Q: What does LDA give for ordered MoTe0.5S1.5 (No. 8) (uniaxial [001] strain of +1%)?
A: The calculated minimum vertical band gap is 1.254 eV.

Q: What does GW (G0W0@PBE) give for ordered Na0.5Li0.5Cl0.5Br0.5 (No. 160) (uniaxial [0001] strain of -1.5%)?
A: The calculated minimum vertical band gap is 7.085 eV.

Q: What does GLLB-SC give for Se (No. 152) ((0001) in-plane biaxial strain of +2%)?
A: The calculated minimum vertical band gap is 1.253 eV.
Measurements on unstrained Se (P3221) find a smallest direct gap of 1.95 eV (at an unstated temperature).

Q: What does GGA-PBEsol give for Sr3Hf2ZrO9 (No. 123) ((001) in-plane biaxial strain of -1.5%)?
A: The calculated minimum vertical band gap is 3.739 eV.

Q: What does GGA-PBEsol give for ordered HfSn0.5Ge0.5O4 (No. 71) (at 7.5 GPa)?
A: The calculated minimum vertical band gap is 2.172 eV.

Q: What does PW91 give for a two-dimensional structure of ordered Cd0.5Zn0.5F2?
A: The calculated minimum vertical band gap is 4.029 eV.

Q: What does GGA-PBE give for ordered BaHf0.5Zr0.5O3 (No. 225) (uniaxial [110] strain of +1.5%)?
A: The calculated minimum vertical band gap is 3.210 eV.

Q: What does GLLB-SC give for Sn3GeO4 (Cm) (at 4 GPa)?
A: The calculated minimum vertical band gap is 2.556 eV.

Task: estimate the AM05 result for ordered Mg0.25Cd0.75Se0.5Te0.5 (No. 156).
Answer: calculated minimum vertical band gap 0.611 eV

Q: What does HSE06@PBE give for MgPbSSe (No. 160) ((11-20) in-plane biaxial strain of -0.8%)?
A: The calculated minimum vertical band gap is 1.625 eV.

Task: estimate the HSE06@PBE result for WMoO6 (P21).
Answer: calculated minimum vertical band gap 3.063 eV

Task: estimate the WC result for RbFeTe2 (C2/c) (+1.5% biaxial strain in the (100) plane).
Answer: calculated minimum vertical band gap 0.475 eV

Q: What does HSE06@PBE give for ordered MgBr1.5I0.5 (No. 156)?
A: The calculated minimum vertical band gap is 3.967 eV.

Task: estimate the GGA-PBE result for Zr2N2S (No. 194).
Answer: calculated minimum vertical band gap 1.643 eV

Q: What does HSE06 give for ordered Hf0.5Ti0.5O2 (No. 26)?
A: The calculated minimum vertical band gap is 4.690 eV.

Task: estimate the mBJ result for rutile NiF2 (remark: doubtful).
Answer: calculated minimum vertical band gap 0.162 eV
In experiments on NiF2 (P42/mnm), the band gap is 9.0 eV.

Task: estimate the GGA-PBEsol result for Ba4Ti2PtO10 (No. 64) (uniaxial [010] strain of +2%).
Answer: calculated minimum vertical band gap 2.064 eV

Task: estimate the GGA-PBE result for PbV2O6 (Pnma).
Answer: calculated minimum vertical band gap 2.041 eV
In experiments on PbV2O6 (Pnma), the band gap is 2.6 eV.

Task: estimate the GW (G0W0@LDA) result for B4 ZnO (uniaxial [0001] strain of -0.5%).
Answer: calculated minimum vertical band gap 2.216 eV
Experimentally, unstrained ZnO (P63mc) has a band gap of 3.2 eV (300 K).

Task: estimate the HSE06 result for YSc2AlN4 (No. 25).
Answer: calculated minimum vertical band gap 1.388 eV

Q: What does HSE06@PBE give for rutile HfO2 (uniaxial [110] strain of +1%)?
A: The calculated minimum vertical band gap is 5.795 eV.
Measurements on unstrained HfO2 (phase not stated) find a smallest direct gap of 5.9 eV.

Task: estimate the GGA-PBEsol result for a sheet of Sb4Se3Te3 (+1.5% uniaxial strain along a shortest lattice vector).
Answer: calculated minimum vertical band gap 0.831 eV

Task: estimate the PBE0@PBE result for ordered Cd0.5Mg0.5S (No. 156).
Answer: calculated minimum vertical band gap 3.547 eV

Task: estimate the HSE06 result for rock-salt PbSe (Fm-3m) (+0.8% biaxial strain in the (001) plane).
Answer: calculated minimum vertical band gap 0.929 eV
Measurements on unstrained PbSe (rocksalt, Fm-3m) find a smallest direct gap of 0.29 eV (300 K).

Task: estimate the HSE06 result for Mo2SSeTe2 (P3m1).
Answer: calculated minimum vertical band gap 1.534 eV

Task: estimate the LDA result for a two-dimensional structure of ordered W0.5Mo0.5S2 (uniaxial strain of +3% in the sheet plane, transverse to the shortest primitive vector).
Answer: calculated minimum vertical band gap 1.685 eV

Task: estimate the TPSS result for ScInO3 (No. 161).
Answer: calculated minimum vertical band gap 2.995 eV

Q: What does HSE06 give for ordered Mg0.5Cd0.5S0.5Te0.5 (No. 156) ((0001) in-plane biaxial strain of +3%)?
A: The calculated minimum vertical band gap is 1.554 eV.

Q: What does rVV10 give for Sn5Cd3O8 (No. 8) ((001) in-plane biaxial strain of -1.2%)?
A: The calculated minimum vertical band gap is 0.712 eV.

Q: What does HSE06 give for Ga5AlAs6 (P3m1)?
A: The calculated minimum vertical band gap is 1.490 eV.

Task: estimate the PBEsol0 result for SiGe (Pmma).
Answer: calculated minimum vertical band gap 1.751 eV

Q: What does HSE06 give for SnSi2Ge3 (No. 119)?
A: The calculated minimum vertical band gap is 0.822 eV.